PET-OMat-S (machine-learned potential) gives Fe substituting for Mn in MnIn2S2Se2 [Cm] (1 in 4) (remark: doubtful: it relaxed to a cell whose proportions differ from the given one's by over 8%) a ΔE_sub of 0.89 eV. optB88-vdW predicts that the (001) surface of Cu3 Hf1 Zr1 [Cmcm] (8.4 Å film) has a DOS near EF (about ±0.2 eV) of 0.921 states/eV per atom. DFT (PBEsol) gives SrGaSi [P-6m2] a DOS near EF (about ±0.2 eV) of 0.371 states/eV per atom and an average Fermi velocity of 6.228 10⁵ m/s. vdW-DF2 gives Cl6 Ge1 Mn1 Tl2 [R-3] (remark: not the ground state) a calculated widest DOS gap near the Fermi level EF of 1.213 eV and a calculated HOMO-LUMO energy gap ΔEHL of 1.213 eV. r2SCAN meta-GGA gives Ag1 Al2 Mg1 Sr1 [Imm2] a unit cell dimension a of 4.423 angstrom, a lattice parameter b of 4.556 angstrom and a lattice parameter c of 11.60 angstrom. DFT (PBEsol) gives the (100) surface of Rh3GeBi2 [Cmc21] (5.8 Å film) a DOS near EF (about ±0.2 eV) of 0.707 states/eV per atom. HSE06 hybrid DFT predicts that the (10-10) surface of CdO [P63/m] (4.9 Å film) has a calculated bandgap energy of 0.56 eV. Measurements on bulk CdO (Fm-3m) find a band gap of 0.8 eV. HSE06+D3(BJ) predicts that a sheet of InSb3S2Te4 [P1] (2 layers) has a calculated bandgap energy of 0.76 eV. r²SCAN+D3(BJ) gives Si substituting for Ti (12-fold site) in Ti5Se4 [I4/m] (1 in 15) a ΔE_sub of 1.22 eV. r2SCAN meta-GGA gives the (10-10) surface of Au2 Cu1 Sc3 Zn3 [P-62m] (12.2 Å film) a mean nearest-neighbor separation of 2.624 angstrom, a film thickness measured between the outermost atomic centers of 10.52 angstrom and a minimum interatomic distance of 2.490 angstrom. DFT (PBEsol) predicts that the (110) surface of Ru5 Sc1 V4 [P4/mmm] (6.4 Å film) has a work function of 4.57 eV. r²SCAN+rVV10 gives a neutral Tl antisite on the Sn site (Tl_Sn) in Cl3 Sn1 Tl1 [R-3] (30-atom cell) a net spin magnetic moment per cell of 1 μ_B and a largest local magnetic moment (spin contribution) of 0.290 μ_B. r2SCAN meta-GGA gives the (110) surface of FePdNi4 [C2/m] (9.6 Å film) a γ_surf of 2.37 J/m². BEEF-vdW gives the (11-20) surface of CoAg3Cu2 [P3m1] (5.4 Å film) a DOS near EF (about ±0.2 eV) of 0.524 states/eV per atom and a largest local magnetic moment (spin contribution) of 1.842 μ_B. DFT-LDA predicts that the (110) surface of Cu1 Se1 Te1 [P2_13] (8.9 Å film) (remark: doubtful: it includes the strain energy of another functional's geometry) has a γ_surf of 0.64 J/m². r2SCAN meta-GGA gives Pb at the Ga position (Pb_Ga) in Ga1 N1 O2 Zn2 [Cmc2_1] (1 in 6) (remark: doubtful) a net spin magnetic moment per cell of 0.926 μ_B.